Computed values

Formula; Symmetry; measured; Functional; Remark; Result
tetragonal Sc2IrO6 (scandium iridium oxide); P42/mnm; -; Boltzmann equation in r2SCAN; without scattering by spins; "ratio of the best direction's lattice thermal conductivity to the worst's at 300 K by the Boltzmann equation in r2SCAN 1.06; lattice thermal conductivity in its worst direction at 300 K by the Boltzmann equation in r2SCAN 13.27 W/(m K); mean lattice thermal conductivity in r2SCAN at 300 K 13.55 W/(m K)"
tetragonal GaSn2Sb (gallium tin antimonide); I-42d; -; Boltzmann equation in r2SCAN+rVV10; "without scattering by electrons; metallic, and in good metals electrons carry most of the heat; the lattice part leaves out scattering by electrons, so may be too high"; "ratio of the best direction's lattice thermal conductivity to the worst's at 300 K by the Boltzmann equation in r2SCAN 1.08; lattice thermal conductivity in its worst direction at 300 K by the Boltzmann equation in r2SCAN 11.63 W/(m K); mean lattice thermal conductivity in r2SCAN with dispersion forces at 300 K 12.3 W/(m K)"
tetragonal Ag2HgSnTe4 (silver mercury tin telluride); I-42m; -; Boltzmann equation in r2SCAN+rVV10; without scattering by electrons; "ratio of the best direction's lattice thermal conductivity to the worst's at 300 K by the Boltzmann equation in r2SCAN 1.04; lattice thermal conductivity in its worst direction at 300 K by the Boltzmann equation in r2SCAN 0.67 W/(m K); mean lattice thermal conductivity in r2SCAN with dispersion forces at 300 K 0.692 W/(m K)"
cubic Zr3Al2O (zirconium aluminum oxide); P4132; -; Boltzmann equation in r2SCAN; "without scattering by electrons; metallic, and in good metals electrons carry most of the heat; the lattice part leaves out scattering by electrons, so may be too high"; "ratio of the best direction's lattice thermal conductivity to the worst's at 300 K by the Boltzmann equation in r2SCAN 1.00; lattice thermal conductivity in its worst direction at 300 K by the Boltzmann equation in r2SCAN 9.90 W/(m K); mean lattice thermal conductivity at 300 K by the Boltzmann equation in r2SCAN 9.90 W/(m K)"
tetragonal ordered InSb0.75As0.25; I-42m; -; Boltzmann equation in r2SCAN+rVV10; without scattering by electrons; "ratio of the best direction's lattice thermal conductivity to the worst's at 300 K by the Boltzmann equation in r2SCAN 1.10; lattice thermal conductivity in its worst direction at 300 K by the Boltzmann equation in r2SCAN 10.44 W/(m K); mean lattice thermal conductivity in r2SCAN with dispersion forces at 300 K 11.1 W/(m K)"
chalcopyrite BeGeP2; -; -; Boltzmann equation in r2SCAN; -; "ratio of the best direction's lattice thermal conductivity to the worst's at 300 K by the Boltzmann equation in r2SCAN 1.05; lattice thermal conductivity in its worst direction at 300 K by the Boltzmann equation in r2SCAN 66.38 W/(m K); mean width of the phonons, as a share of their frequency, in r2SCAN at 300 K 0.2 %; mean lattice thermal conductivity at 300 K by the Boltzmann equation in r2SCAN 67.59 W/(m K)"
rhombohedral Sc3AlO6 (scandium aluminum oxide); R-3; -; Boltzmann equation in r2SCAN; -; "ratio of the best direction's lattice thermal conductivity to the worst's at 300 K by the Boltzmann equation in r2SCAN 1.13; lattice thermal conductivity in its worst direction at 300 K by the Boltzmann equation in r2SCAN 16.11 W/(m K); mean width of the phonons, as a share of their frequency, in r2SCAN at 300 K 1.1 %; mean lattice thermal conductivity at 300 K by the Boltzmann equation in r2SCAN 17.51 W/(m K)"
tetragonal PbCu2FeTe4 (lead copper iron telluride); I-42m; -; Boltzmann equation in r2SCAN; "without scattering by electrons or spins; metallic, and in good metals electrons carry most of the heat; the lattice part leaves out scattering by electrons, so may be too high"; "ratio of the best direction's lattice thermal conductivity to the worst's at 300 K by the Boltzmann equation in r2SCAN 1.20; lattice thermal conductivity in its worst direction at 300 K by the Boltzmann equation in r2SCAN 3.52 W/(m K); mean lattice thermal conductivity at 300 K by the Boltzmann equation in r2SCAN 3.98 W/(m K)"
tetragonal ordered Mg0.5Cd0.25Zn0.25S; I-42m; -; Boltzmann equation in r2SCAN+rVV10; -; "ratio of the best direction's lattice thermal conductivity to the worst's at 300 K by the Boltzmann equation in r2SCAN 1.34; lattice thermal conductivity in its worst direction at 300 K by the Boltzmann equation in r2SCAN 7.90 W/(m K); mean width of the phonons, as a share of their frequency, in r2SCAN with dispersion forces at 300 K 1.2 %; mean lattice thermal conductivity at 300 K by the Boltzmann equation in r2SCAN 9.70 W/(m K)"
trigonal ordered Mg0.125Zn0.875O; P3m1; -; Boltzmann equation in r2SCAN; -; "ratio of the best direction's lattice thermal conductivity to the worst's at 300 K by the Boltzmann equation in r2SCAN 1.18; lattice thermal conductivity in its worst direction at 300 K by the Boltzmann equation in r2SCAN 27.21 W/(m K); mean width of the phonons, as a share of their frequency, at 300 K by the Boltzmann equation in r2SCAN 0.90 %; mean lattice thermal conductivity in r2SCAN at 300 K 28.84 W/(m K)"
tetragonal ordered CuIn0.5Al0.5Se2; I-4; -; Boltzmann equation in r2SCAN; -; "ratio of the best direction's lattice thermal conductivity to the worst's at 300 K by the Boltzmann equation in r2SCAN 1.03; lattice thermal conductivity in its worst direction at 300 K by the Boltzmann equation in r2SCAN 5.07 W/(m K); mean width of the phonons, as a share of their frequency, in r2SCAN at 300 K 2.4 %; mean lattice thermal conductivity at 300 K by the Boltzmann equation in r2SCAN 5.12 W/(m K)"
orthorhombic Sc2InO (scandium indium oxide); Cmcm; -; Boltzmann equation in r2SCAN; "without scattering by electrons; metallic, and in good metals electrons carry most of the heat; the lattice part leaves out scattering by electrons, so may be too high"; "ratio of the best direction's lattice thermal conductivity to the worst's at 300 K by the Boltzmann equation in r2SCAN 2.91; lattice thermal conductivity in its worst direction at 300 K by the Boltzmann equation in r2SCAN 4.74 W/(m K); mean lattice thermal conductivity in r2SCAN at 300 K 10.4 W/(m K)"
Tl2Hg5Te8; I-4m2; -; Boltzmann equation in r2SCAN+rVV10; without scattering by electrons; "ratio of the best direction's lattice thermal conductivity to the worst's at 300 K by the Boltzmann equation in r2SCAN 1.05; lattice thermal conductivity in its worst direction at 300 K by the Boltzmann equation in r2SCAN 0.46 W/(m K); mean lattice thermal conductivity in r2SCAN with dispersion forces at 300 K 0.472 W/(m K)"
tetragonal AlSrGeF; P4/nmm; -; Boltzmann equation in r2SCAN; "without scattering by electrons; metallic, and in good metals electrons carry most of the heat; the lattice part leaves out scattering by electrons, so may be too high"; "ratio of the best direction's lattice thermal conductivity to the worst's at 300 K by the Boltzmann equation in r2SCAN 2.39; lattice thermal conductivity in its worst direction at 300 K by the Boltzmann equation in r2SCAN 3.39 W/(m K); mean lattice thermal conductivity in r2SCAN at 300 K 6.5 W/(m K)"
monoclinic ZrVO4 (zirconium vanadium oxide); P2/c; -; Boltzmann equation in r2SCAN; without scattering by spins; "ratio of the best direction's lattice thermal conductivity to the worst's at 300 K by the Boltzmann equation in r2SCAN 1.71; lattice thermal conductivity in r2SCAN at 300 K in the worst direction 6.31 W/(m K); mean lattice thermal conductivity at 300 K by the Boltzmann equation in r2SCAN 8.77 W/(m K)"
monoclinic La3B2N3; P2/m; -; Boltzmann equation in r2SCAN; "without scattering by electrons; metallic, and in good metals electrons carry most of the heat; the lattice part leaves out scattering by electrons, so may be too high"; "ratio of the best direction's lattice thermal conductivity to the worst's at 300 K by the Boltzmann equation in r2SCAN 1.40; lattice thermal conductivity in its worst direction at 300 K by the Boltzmann equation in r2SCAN 3.88 W/(m K); mean lattice thermal conductivity in r2SCAN at 300 K 4.84 W/(m K)"
tetragonal Sr2Sc2Sn2O (strontium scandium tin oxide); I4/mmm; -; Boltzmann equation in r2SCAN; "without scattering by electrons; metallic, and in good metals electrons carry most of the heat; the lattice part leaves out scattering by electrons, so may be too high"; "ratio of the best direction's lattice thermal conductivity to the worst's at 300 K by the Boltzmann equation in r2SCAN 3.24; lattice thermal conductivity in its worst direction at 300 K by the Boltzmann equation in r2SCAN 1.87 W/(m K); mean lattice thermal conductivity in r2SCAN at 300 K 4.6 W/(m K)"
triclinic Y4NiMn3O12 (yttrium nickel manganese oxide); P-1; -; Boltzmann equation in r2SCAN; without scattering by electrons or spins; "ratio of the best direction's lattice thermal conductivity to the worst's at 300 K by the Boltzmann equation in r2SCAN 1.13; lattice thermal conductivity in its worst direction at 300 K by the Boltzmann equation in r2SCAN 5.57 W/(m K); mean lattice thermal conductivity in r2SCAN at 300 K 5.99 W/(m K)"
rhombohedral Ba3Ir2O9 (barium iridium oxide); R-3c; -; Boltzmann equation in r2SCAN; without scattering by spins; "ratio of the best direction's lattice thermal conductivity to the worst's at 300 K by the Boltzmann equation in r2SCAN 1.05; lattice thermal conductivity in its worst direction at 300 K by the Boltzmann equation in r2SCAN 1.96 W/(m K); mean lattice thermal conductivity at 300 K by the Boltzmann equation in r2SCAN 2.02 W/(m K); mean lattice thermal conductivity in r2SCAN at 300 K in grains of 50 nm 1.5 W/(m K)"
tetragonal In2AgAsSe2; I-4m2; -; Boltzmann equation in r2SCAN+rVV10; without scattering by electrons; "ratio of the best direction's lattice thermal conductivity to the worst's at 300 K by the Boltzmann equation in r2SCAN 2.25; lattice thermal conductivity in its worst direction at 300 K by the Boltzmann equation in r2SCAN 0.73 W/(m K); mean lattice thermal conductivity at 300 K by the Boltzmann equation in r2SCAN 1.34 W/(m K)"
GdVO4; I41/a; GdVO4 (I41/amd): thermal conductivity 12.3 W/(m K) (along c, 300 K, steady-state longitudinal heat flow); Boltzmann equation in r2SCAN; without scattering by spins; "ratio of the best direction's lattice thermal conductivity to the worst's at 300 K by the Boltzmann equation in r2SCAN 1.19; lattice thermal conductivity in its worst direction at 300 K by the Boltzmann equation in r2SCAN 5.65 W/(m K); mean lattice thermal conductivity at 300 K by the Boltzmann equation in r2SCAN 6.37 W/(m K); mean lattice thermal conductivity in r2SCAN at 300 K in grains of 20 nm 2.93 W/(m K)"
Zn3SeS2; Cc; -; Boltzmann equation in r2SCAN; -; "ratio of the best direction's lattice thermal conductivity to the worst's at 300 K by the Boltzmann equation in r2SCAN 1.16; lattice thermal conductivity in its worst direction at 300 K by the Boltzmann equation in r2SCAN 16.58 W/(m K); mean width of the phonons, as a share of their frequency, at 300 K by the Boltzmann equation in r2SCAN 1.48 %; mean lattice thermal conductivity at 300 K by the Boltzmann equation in r2SCAN 17.89 W/(m K)"
rhombohedral Pb2AsI; R-3m; -; Boltzmann equation in r2SCAN+rVV10; "without scattering by electrons; metallic, and in good metals electrons carry most of the heat; the lattice part leaves out scattering by electrons, so may be too high"; "ratio of the best direction's lattice thermal conductivity to the worst's at 300 K by the Boltzmann equation in r2SCAN 1.36; lattice thermal conductivity in its worst direction at 300 K by the Boltzmann equation in r2SCAN 1.06 W/(m K); mean lattice thermal conductivity in r2SCAN with dispersion forces at 300 K 1.3 W/(m K)"
monoclinic AlIn2AsSe3; Cm; -; Boltzmann equation in r2SCAN+rVV10; -; "ratio of the best direction's lattice thermal conductivity to the worst's at 300 K by the Boltzmann equation in r2SCAN 2.11; lattice thermal conductivity in its worst direction at 300 K by the Boltzmann equation in r2SCAN 3.33 W/(m K); mean width of the phonons, as a share of their frequency, in r2SCAN with dispersion forces at 300 K 1.0 %; mean lattice thermal conductivity at 300 K by the Boltzmann equation in r2SCAN 4.75 W/(m K)"
tetragonal ordered HgSn0.5Si0.5As2; I-4; -; Boltzmann equation in r2SCAN; without scattering by electrons; "ratio of the best direction's lattice thermal conductivity to the worst's at 300 K by the Boltzmann equation in r2SCAN 1.07; lattice thermal conductivity in its worst direction at 300 K by the Boltzmann equation in r2SCAN 0.83 W/(m K); mean lattice thermal conductivity in r2SCAN at 300 K 0.871 W/(m K)"
monoclinic Mg2CdTe3 (magnesium cadmium telluride); Cc; -; Boltzmann equation in r2SCAN+rVV10; -; "ratio of the best direction's lattice thermal conductivity to the worst's at 300 K by the Boltzmann equation in r2SCAN 1.13; lattice thermal conductivity in its worst direction at 300 K by the Boltzmann equation in r2SCAN 4.28 W/(m K); mean width of the phonons, as a share of their frequency, at 300 K by the Boltzmann equation in r2SCAN 1.22 %; mean lattice thermal conductivity in r2SCAN with dispersion forces at 300 K 4.48 W/(m K)"
tetragonal ordered Cd0.5Zn0.5SnSb2; I-4; -; Boltzmann equation in r2SCAN+rVV10; without scattering by electrons; "ratio of the best direction's lattice thermal conductivity to the worst's at 300 K by the Boltzmann equation in r2SCAN 1.06; lattice thermal conductivity in its worst direction at 300 K by the Boltzmann equation in r2SCAN 6.98 W/(m K); mean lattice thermal conductivity in r2SCAN with dispersion forces at 300 K 7.27 W/(m K)"
tetragonal CdBeSi2As4; I-4; -; Boltzmann equation in r2SCAN; -; "ratio of the best direction's lattice thermal conductivity to the worst's at 300 K by the Boltzmann equation in r2SCAN 1.23; lattice thermal conductivity in its worst direction at 300 K by the Boltzmann equation in r2SCAN 14.47 W/(m K); mean width of the phonons, as a share of their frequency, in r2SCAN at 300 K 0.5 %; mean lattice thermal conductivity at 300 K by the Boltzmann equation in r2SCAN 16.66 W/(m K)"
monoclinic Mg2CdSe3 (magnesium cadmium selenide); Cc; -; Boltzmann equation in r2SCAN+rVV10; -; "ratio of the best direction's lattice thermal conductivity to the worst's at 300 K by the Boltzmann equation in r2SCAN 1.16; lattice thermal conductivity in r2SCAN with dispersion forces at 300 K in the worst direction 4.89 W/(m K); mean width of the phonons, as a share of their frequency, at 300 K by the Boltzmann equation in r2SCAN 0.99 %; mean lattice thermal conductivity at 300 K by the Boltzmann equation in r2SCAN 5.29 W/(m K)"
tetragonal Al2AgAsSe2; I-4m2; -; Boltzmann equation in r2SCAN+rVV10; -; "ratio of the best direction's lattice thermal conductivity to the worst's at 300 K by the Boltzmann equation in r2SCAN 3.42; lattice thermal conductivity in its worst direction at 300 K by the Boltzmann equation in r2SCAN 0.76 W/(m K); mean width of the phonons, as a share of their frequency, in r2SCAN with dispersion forces at 300 K 3.7 %; mean lattice thermal conductivity at 300 K by the Boltzmann equation in r2SCAN 1.99 W/(m K)"
tetragonal Cu2AgSbS4; I-42m; -; Boltzmann equation in r2SCAN; without scattering by electrons; "ratio of the best direction's lattice thermal conductivity to the worst's at 300 K by the Boltzmann equation in r2SCAN 1.30; lattice thermal conductivity in its worst direction at 300 K by the Boltzmann equation in r2SCAN 1.27 W/(m K); mean lattice thermal conductivity in r2SCAN at 300 K 1.52 W/(m K)"
Gd2O2Te; I4/mmm; -; Boltzmann equation in r2SCAN; without scattering by spins; "ratio of the best direction's lattice thermal conductivity to the worst's at 300 K by the Boltzmann equation in r2SCAN 3.42; lattice thermal conductivity in its worst direction at 300 K by the Boltzmann equation in r2SCAN 1.94 W/(m K); mean lattice thermal conductivity in r2SCAN at 300 K 5.07 W/(m K)"